Calculated properties

- Sc2FeRuIn2 (Amm2): MACE-MPA-0 (machine-learned potential) (remark: without LO-TO splitting) ω_max(Γ) 238 cm⁻¹
- Heusler HfPd₂Sn, ε_biax = -0.8% in the (001) plane: DFT-r2SCAN (remark: without LO-TO splitting) ω_max(Γ) 146 cm⁻¹
- In₅P₂AsSb₂ (#119): GAM ΔH_f -0.03 eV atom⁻¹
- LiTiRhSi (#216): rSCAN mean atomic volume 13.1 Å³ per atom
- TiZr₂Si₂ (#127): r2SCAN-L calculated energy gap 0.00 eV
- Sr2SnSe3 (P-3m1): DFT-PBEsol harmonic mean of the directional hole effective masses 0.421 m_0, arithmetic mean of the Voigt and Reuss shear moduli 28.02 GPa, E_VRH 70.49 GPa, elastic constant C11 82.29 GPa, elastic constant C12 24.66 GPa
- Ag₂InGaSe₂Te₂ (#5), ε_biax = +3% in the (001) plane: DFT-PBEsol (remark: without LO-TO splitting) ω_max(Γ) 200 cm⁻¹
- Pt8NiPd (P4/m), +1.6% biaxial strain in the (001) plane: EAM (force field) mean atomic volume 14.7 Å³ per atom
- ScCuSi (P63/mmc), +1.6% biaxial strain in the (0001) plane, other dimensions held: DFT-PBEsol calculated energy gap 0.00 eV
- Al4SiO8 (C2/m): N12 electron effective mass m* 0.44 m_0
- ordered PbSe₀.₅Te₀.₅ (#26): DFT-PBEsol calculated smallest direct gap 1.074 eV; vs experimental value: PbSe0.5Te0.5 (alloy, Fm-3m): band gap 0.3 eV (300 K, optical gap)
- LiSc₂NbO₆ (#146), ε_biax = +4.5% in the (0001) plane: PBEsol0+SOC wavenumber of the lowest-lying optical phonon at the Brillouin zone centre (negative if imaginary) 149.5 cm⁻¹
- HfMoGa (#107): PBEsol+DMFT calculated energy gap 0.00 eV
- TiPd₂ (#139), +2% axial strain in the [100] direction: PET-OMAD-S (machine-learned potential) wavenumber of the lowest-lying optical phonon at the Brillouin zone centre (negative if imaginary) 137.6 cm⁻¹
- HfNb₂Si₂C₅ (#160): DFT-HSE06 mean atomic volume 12.9 Å³ per atom
- In₂AlGaS₄ (#1): PET-OMAD-S (machine-learned potential) arithmetic mean of the Voigt and Reuss shear moduli 19.36 GPa, E_VRH 48.39 GPa, Poisson's ratio from the Hill-averaged bulk and shear moduli 0.249, longitudinal sound velocity v_l (polycrystalline) 3.775 km/s, S-wave velocity of the polycrystalline material 2.181 km/s, Debye temperature (elastic) 252.8 K
- CsNaCdSe₂ (#119): DFT (LDA) wavenumber of the lowest-lying optical phonon at the Brillouin zone centre (negative if imaginary) 53.09 cm⁻¹
- InAl4As4Sb (I-4m2): DFT-PBEsol mean atomic volume 25.0 Å³ per atom
- Mg₃N₂ (#194): DFT-r2SCAN a-axis length 3.458 Å, unit-cell edge length c 12.08 Å, ρ_calc 2.679 g cm⁻³, avg. NN distance r_NN 2.066 Å; vs experimental value: Mg3N2 (Mn2O3 type, Ia-3): density 2.712 g/cm³
- ordered Mg₀.₂₅Zn₀.₇₅O (#65), -2.4% strain along the [100] axis, no transverse cell relaxation: DFT-PBEsol calculated smallest direct gap 1.412 eV; vs experimental value: Mg0.25Zn0.75O (alloy, P63mc): band gap 3.83 eV (film, optical absorption)
- TiAuAl (F-43m): MS2 mean atomic volume 18.5 Å³ per atom
- BaPdTe (#216): rVV10 wavenumber of the lowest-lying optical phonon at the Brillouin zone centre (negative if imaginary) 43.59 cm⁻¹
- ordered Mg₀.₅Hg₀.₅S (#166): SevenNet-0 (machine-learned potential) wavenumber of the lowest-lying optical phonon at the Brillouin zone centre (negative if imaginary) 76.05 cm⁻¹
- Y₂SiSe (#123): DFT-r2SCAN ρ_ph(300 K) in the ab plane 20.56 uOhm cm, phonon resistivity ρ_ph parallel to c at T = 300 K 20.63 uOhm cm, electron-phonon interaction constant lambda 0.128, electron mean free path at 300 K 21.10 nm